DFT results

At the r2SCAN level, Na₂Zn (I4/mcm) (at the lattice parameters of Na₂Au) shows a (ρλ)_c of 8.297 10⁻¹⁶ Ω m².
According to PET-OMat-S (machine-learned potential), TiAgGa₂ (I4̄m2) has a min. optical phonon freq. at Γ (imag. as negative) of 92.99 1/cm.
At the HSE06 level, KInSe₂ (I4/mcm) shows a calculated E_g (direct) of 2.639 eV. In the lab, KInSe2 (C2/c) shows a band gap of 2.71 eV (film, UV/visible spectroscopy).
At the r2SCAN level, V2AlC MAX phase (P63/mmc) shows a DOS within ~0.2 eV of E_F of 0.544 states/eV per atom.
At the AM05 level, LuScP2O8 (I-4m2) shows an average volume per atom of 11.0 Å3/atom.
According to Stillinger-Weber (force field), zinc-blende CdS (F-43m) (+1.2% biaxial strain in the (001) plane) has an average volume per atom of 25.2 Å3/atom. In experiments on unstrained CdS (F-43m), the volume is 24.81 Å³/atom (diffraction).
At the HSE06@PBE level, Mg₂SiO₄ (magnesium orthosilicate) (Fd3̄m) (under uniaxial strain of +2.4% in the [001] direction, other dimensions fixed) shows a calculated E_g (direct) of 6.647 eV. In the lab, unstrained Mg2SiO4 (forsterite, Pnma) shows an optical gap of 7.5 eV (single crystal, onset of absorption, possibly excitonic, band gap may be higher, optical transmission).
At the r2SCAN level, AlCu (P3m1) (remark: doubtful) shows an average band velocity magnitude at E_F of 7.562 10⁵ m/s.
According to PET-OMAD-S (machine-learned potential), ordered MoAs₀.₅P₀.₅ (P6̄m2) (remark: without LO-TO splitting) has a highest Γ-point phonon frequency of 416 1/cm.
According to MACE-MPA-0 (machine-learned potential), wurtzite indium nitride has an average volume per atom of 16.2 Å3/atom. As measured, it has a volume of 15.39 Å³/atom (diffraction).
At the WC level, antifluorite rubidium selenide shows an average volume per atom of 42.5 Å3/atom. Experimentally, it has a volume of 42.97 Å³/atom (diffraction).
According to LAK, CaMg₂As₂ (P3̄m1) (at 1 GPa) has an average volume per atom of 23.1 Å3/atom. When CaMg2As2 (P-3m1) at ambient pressure is measured, the volume is 23.26 Å³/atom (diffraction).
At the PET-OMAD-S (machine-learned potential) level, TaGa₃ (I4/mmm) shows an elastic stiffness constant C44 of 58.14 GPa, an isotropic Poisson ratio (VRH) of 0.312, a longitudinal wave speed c_L in a polycrystal of 4.454 km/s, a S-wave velocity of the polycrystalline material of 2.330 km/s and a Debye temperature from elastic wave velocities of 311.9 K.
At the WC level, zinc-blende ZnS (F-43m) (at 1.5 GPa) shows a conduction-band effective mass of 0.17 m₀. In experiments on ZnS (zincblende, F-43m) at ambient pressure, the electron mass is 0.3 m_e (298 K).
At the r2SCAN level, HfZrN2 (P-6m2) shows a bulk resistivity × MFP, directional mean of 14.12 10⁻¹⁶ Ω m², a (ρλ)_ab of 28.98 10⁻¹⁶ Ω m², a (ρλ)_c of 6.974 10⁻¹⁶ Ω m², an isotropic Poisson ratio (VRH) of 0.251, a longitudinal wave speed c_L in a polycrystal of 6.779 km/s and a S-wave velocity of the polycrystalline material of 3.910 km/s.
According to PBEsol, delafossite ScCuO₂ (R3̄m) has an average volume per atom of 12.5 Å3/atom. Experiment gives it a volume of 12.75 Å³/atom (diffraction).
At the PET-OMAD-S (machine-learned potential) level, Ge₃C (P4̄m2) (remark: without LO-TO splitting) shows a highest Γ-point phonon frequency of 566 1/cm.
According to LDA, face-centered cubic lithium has a DOS within ~0.2 eV of E_F of 0.488 states/eV per atom, an average band velocity magnitude at E_F of 7.859 10⁵ m/s, a Voigt–Reuss–Hill shear modulus of 7.13 GPa, a Young's modulus (Voigt–Reuss–Hill average) of 18.67 GPa, an elastic stiffness constant C11 of 18.96 GPa and an elastic stiffness constant C12 of 14.85 GPa. In experiments on Li (Im-3m), the shear modulus is 4.4 GPa (Voigt-Reuss-Hill average of measured elastic constants). In experiments on Li (phase not stated), the Young's modulus is 11.47 GPa (83 K).
At the PET-OMAD-S (machine-learned potential) level, Y2ScGaN4 (R-3m) shows an enthalpy of formation of -1.44 eV per atom.
At the r2SCAN level, rock-salt LaS (Fm-3m) (+2% biaxial strain in the (001) plane) shows an electrical resistivity at 300 K of 20.4 μΩ cm. In experiments on unstrained LaS (Fm-3m), the resistivity is 25 μΩ cm (295 K).
At the PET-OMAD-S (machine-learned potential) level, hcp rhenium (at 4 GPa) shows a compression modulus of 343 GPa. When Re (P63/mmc) at ambient pressure is measured, the bulk modulus is 372 GPa (300 K).
At the r2SCAN level, Zr₂TaC₂N (P3̄m1) shows a DOS within ~0.2 eV of E_F of 0.260 states/eV per atom.
According to PBEsol, ordered W₀.₅Mo₀.₅N (Pmm2) has a DOS within ~0.2 eV of E_F of 0.508 states/eV per atom, an average band velocity magnitude at E_F of 5.615 10⁵ m/s, a Voigt–Reuss–Hill shear modulus of 166.7 GPa, a Young's modulus (Voigt–Reuss–Hill average) of 437.3 GPa, a direction-averaged Drude plasma frequency of 7.095 eV and a bulk resistivity × MFP, directional mean of 6.191 10⁻¹⁶ Ω m².
At the r2SCAN level, MgCuO₂ (R3m) shows a DOS within ~0.2 eV of E_F of 0.704 states/eV per atom and an average band velocity magnitude at E_F of 1.985 10⁵ m/s.
At the PBEsol level, antiperovskite K₃IO shows a calculated E_g (direct) of 1.084 eV.
At the PBEsol level, TiNbAl₂ (I4/mmm) shows an enthalpy of formation of -0.39 eV per atom.
At the PBEsol level, B2 titanium aluminide (Pm3̄m) shows a crystallographic density D_x of 3.953 g/cm3, an average nearest-neighbor distance of 2.733 angstrom, a lattice constant a of 3.156 angstrom and an average nearest-neighbor distance at the 8-coordinate Ti site of 2.733 angstrom. Experiment gives TiAl (P4/mmm) a density of 3.91 g/cm³.
At the PBEsol level, Cd2ZnS3 (I-4m2) shows a min. optical phonon freq. at Γ (imag. as negative) of 47.65 1/cm, a Tr(κ_L)/3 at 300 K of 10.03 W/(m·K), an in-plane (⊥ c) lattice thermal conductivity at 300 K of 10.86 W/(m·K) and an average lattice thermal conductivity of the isotopically pure crystal at 300 K of 10.52 W/(m·K).
At the vdW-DF-cx level, ordered ZnTe₀.₇₅Se₀.₂₅ (P4̄3m) shows a conduction-band effective mass of 0.08 m₀.
At the optB88-vdW level, wurtzite cadmium telluride shows a compression modulus of 39 GPa. As measured, CdTe (F-43m) has a bulk modulus of 43.7 GPa.
According to PBEsol, alpha-Zr (P63/mmc) (at 3 GPa) has a compression modulus of 108 GPa. Experimentally, Zr (hexagonal, P63/mmc) at ambient pressure has a bulk modulus of 91 GPa.
According to LDA, fluorite-type barium chloride has a Voigt–Reuss–Hill shear modulus of 14.32 GPa, a Young's modulus (Voigt–Reuss–Hill average) of 38.28 GPa, an elastic stiffness constant C11 of 63.00 GPa, an elastic stiffness constant C12 of 27.05 GPa and an elastic stiffness constant C44 of 12.30 GPa.